Calculated properties

DFT (PBEsol) gives Lu₂ScAlO₆ in I4/m (4 GPa) an atomic volume of 10.6 Å³ per atom.

GFN1-xTB (tight binding) gives ordered Sn₀.₂Si₀.₈ in C2/m an atomic volume of 20.9 Å³ per atom.

DFT (PBEsol) gives TaWCu₆ in P6̄m2 an atomic volume of 12.8 Å³ per atom.

Experimentally, unstrained Li2TiF6 (P42/mnm) has a volume of 10.64 Å³/atom (diffraction). DFT (PBEsol) predicts that Li₂TiF₆ (lithium hexafluorotitanate) in P4₂/mnm (under biaxial strain of -4.5% in the (001) plane) has an atomic volume of 10.0 Å³ per atom.

DFT-LDA predicts that Pt8In2Se in P4/mmm has an atomic volume of 15.9 Å³ per atom.

SevenNet-0 (machine-learned potential) predicts that BaNi₄PbSi₂ in P6̄m2 has an atomic volume of 18.1 Å³ per atom.

PBE+U gives Ca₂LuCoO₅ in Ima2 an atomic volume of 13.9 Å³ per atom.

Experimentally, LaTaO4 (Cmc21) has a volume of 13.63 Å³/atom (diffraction). DFT (PBEsol) predicts that LaTaO₄ (lanthanum orthotantalate) in P2/c has an atomic volume of 13.6 Å³ per atom.

Measurements on unstrained ZrO2 (P21/c) find a volume of 11.74 Å³/atom (diffraction). PET-OMat-S (machine-learned potential) gives monoclinic zirconium(IV) oxide (under biaxial strain of -2% in the (001) plane) an atomic volume of 11.8 Å³ per atom.

DFT-LDA predicts that SnSi7 in P-43m has an atomic volume of 21.0 Å³ per atom.

DFT (PBE) predicts that Sr₂HfSnO₆ in P4/mmm has an atomic volume of 14.0 Å³ per atom.

DFT (PBEsol) gives Bi₂SbCl in R3̄m an atomic volume of 28.1 Å³ per atom.